Calculated properties

When the neodymium scandium germanide NdScGe (I4/mmm, tetragonal) is calculated with PBEsol, the unit-cell parameter a is 4.244 Å, the c-axis length is 15.83 Å, the density is 6.099 g/cc, the mean nearest-neighbor separation is 2.957 Å and the smallest interatomic separation is 2.867 Å. In experiments on it, a = 4.312, c = 15.813 Å (single crystal, single-crystal X-ray diffraction).